MgNi₂Sn (110) surface (Fm3̄m), 4.4 Å thick layer by revPBE (remark: doubtful: it includes the strain energy of another functional's geometry) -> surface formation energy 0.8 J m-2
MnP-type NiGe (001) surface, 8.6 Å thick layer by PET-OMat-S (machine-learned potential) -> surface formation energy 1.2 J m-2
ordered Sn₀.₅Ge₀.₅O₂ (Cmmm), neutral Ge vacancy, 24-atom supercell by PBEsol -> cell spin magnetic moment 3.989 μB, largest local spin magnetic moment μ_spin 0.473 μB
PtNiGe₂ (010) surface (Pmc2₁), 18.2 Å thick layer by PBEsol -> work function Φ 4.8 eV
ordered Mg₀.₂₅Cd₀.₇₅Te (112̄0) surface (R3m), 11.5 Å thick layer by PBEsol -> ionization energy 5.4 eV
ScInGaN₃ (112̄0) surface (P3m1), 4.8 Å thick layer by PET-OMat-S+D3(BJ) (machine-learned potential) -> surface formation energy 2.4 J m-2
ordered Hf₀.₂₅Ti₀.₂₅Zr₀.₅O₂ (P1̄) by HSE06 -> calculated VBM–CBM gap 4.1 eV
ordered Ta₀.₅Nb₀.₅C (110) surface (P4/mmm), 4.4 Å thick layer by PBEsol -> work function Φ 3.4 eV
PdTa₂S₂Se₄, freestanding sheet by PBE (remark: doubtful) -> work function Φ 5.4 eV
RuIr (101̄0) surface (P3̄m1), 7.0 Å thick layer by PBEsol -> average nearest-neighbour interatomic distance 2.588 Å, film thickness (nucleus to nucleus) 5.212 Å, minimum distance between any two atoms 2.559 Å
Mg₂Sc (P6₃/mmc) by WC -> electronic DOS in a window of about ±0.4 eV centered on the Fermi energy 1.070 states/eV per atom
WTiS2Te2 (P-6m2), neutral Ti-on-Te antisite, 24-atom cell, from the pure elements by PET-OMat-S (machine-learned potential) (remark: doubtful: it includes the strain energy of another functional's geometry) -> E_f 0.6 eV
wurtzite GaN, Se atom occupying a N lattice site, substituted fraction x = 1/18 by PBEsol -> unit cell dimension a 3.232 Å, lattice constant c 5.287 Å, average distance from the dopant site to its 4 nearest neighbors 2.348 Å, ΔV_atom/V_atom 5.282 %
Al (110) surface (Fm3̄m), 11.4 Å thick layer by SevenNet-0 (machine-learned potential) -> surface formation energy 0.7 J m-2 [experiment: Al (Fm-3m): mean surface energy = 1.14 J/m² (in ultra high vacuum or helium)]
ordered In₀.₅Ga₀.₅Sb₀.₅P₀.₅ (R3m) by SevenNet-l3i5 (machine-learned potential) -> modulus of rigidity (Hill average) 24.92 GPa, isotropic Young's modulus in the Voigt–Reuss–Hill (VRH) scheme 62.95 GPa, single-crystal elastic constant C11 77.77 GPa, single-crystal elastic constant C12 25.84 GPa, single-crystal elastic constant C13 24.69 GPa, single-crystal elastic constant C33 93.04 GPa
ordered HfTe₁.₅S₁.₅ (Pm) by PBE+D3(BJ) -> electronic DOS in a window of about ±0.2 eV centered on the Fermi energy 0.166 states/eV per atom
ordered RuGe₀.₅Si₀.₅ (110) surface (P4/mmm), 6.3 Å thick layer by PBEsol -> surface formation energy 1.8 J m-2
Cd₃MgZn₂O₆ (101̄0) surface (P31m), 15.2 Å thick layer by PBEsol -> calculated minimum direct band gap 0.734 eV
ReBiO₄ (Cmcm), neutral O vacancy (site 1 of 3), 24-atom supercell by LDA -> maximum atomic displacement in the host lattice 0.315 Å
Na6I5Cl (C2/m) by PBEsol -> ρ 3.623 g/cc, average nearest-neighbour interatomic distance 3.024 Å, unit cell dimension a 7.692 Å, unit-cell parameter b 13.31 Å, lattice constant c 7.675 Å, β angle of the conventional unit cell 109.5 degrees
moganite (SiO₂), (001) face, 13.7 Å thick layer by LDA (remark: doubtful: it includes the strain energy of another functional's geometry) -> surface formation energy 2.3 J m-2 [experiment: SiO2 (phase not stated): mean surface energy = 0.287 J/m² (surface free energy in vacuo)]
I-Cu₂WS₄, freestanding sheet, 2 monolayers by HSE03 -> calculated VBM–CBM gap 2.3 eV [experiment: bulk Cu2WS4 (I-42m): band gap = 2.1 eV (powder, diffuse reflectance)]
PtAg₃ (111) surface (Pm3̄m), 9.3 Å thick layer by PW91 -> electronic DOS in a window of about ±0.2 eV centered on the Fermi energy 0.275 states/eV per atom
MoPt, (100) slab, ~11 Å slab cut parallel to the {0001} planes of the hexagonal parent structure by PBE -> unit cell dimension a 2.746 Å, unit-cell parameter b 4.962 Å, average nearest-neighbour interatomic distance 2.698 Å, distance between the outermost atomic planes 8.952 Å